Computed values

HSE06 run on rutile (titanium dioxide), -1.5% axial strain in the [001] direction finished: calculated energy gap = 3.43 eV; vs measured: unstrained TiO2 (rutile, P42/mnm): band gap 3.0 eV
PBEsol run on Ba₂BeO₃ (Cmce, no. 64) finished: average electron effective mass = 0.65 m0
PBE0@PBE run on wurtzite CdS (P63mc), +1.2% biaxial strain in the (0001) plane finished: calculated energy gap = 2.80 eV; vs measured: unstrained CdS (P63mc): band gap 2.42 eV
optB88-vdW run on Sc₂CoIrO₆ (C2/m, no. 12) (remark: doubtful) finished: hole eff. mass (directional harmonic avg.) = 2.273 m0
PBE run on GeBiSbS₄ (I4̄m2, no. 119) finished: mean atomic volume = 24.4 Å³ per atom
vdW-DF-cx run on LiLaPbP₂ (Pmmm, no. 47), -1.5% biaxial strain parallel to (001) (remark: doubtful) finished: total energy per atom referenced to zero strain = 4.733 meV per atom
PBE+U run on BaSrHfTiO₆ (Pmmm, no. 47), -2% axial strain in the [001] direction finished: mean atomic volume = 13.5 Å³ per atom
RPBE run on NiAs-type nickel(II) sulfide, -1% biaxial strain parallel to (0001) (remark: without LO-TO splitting) finished: highest optical phonon frequency at Γ = 284 1/cm; vs measured: unstrained NiS (R3m): highest zone-centre phonon 370 cm⁻¹ (Raman)
PBE run on Zr₂Al₃C₄ (P6₃/mmc, no. 194), -1% biaxial strain parallel to (112̄0) finished: mean atomic volume = 11.9 Å³ per atom
vdW-DF-cx run on Mg2SnSiN4 (I-4), -2% biaxial strain in the (001) plane finished: hole eff. mass (directional harmonic avg.) = 1.181 m0
PBEsol run on MoWS₄, two-dimensional structure, in-plane strain: +6%, biaxial finished: ionization energy = 5.56 eV
LDA run on Ta₅NbC₆ (P6̄, no. 174), at 1.5 GPa finished: mean density of states in a window of roughly ±0.4 eV centred on EF = 0.520 states/eV per atom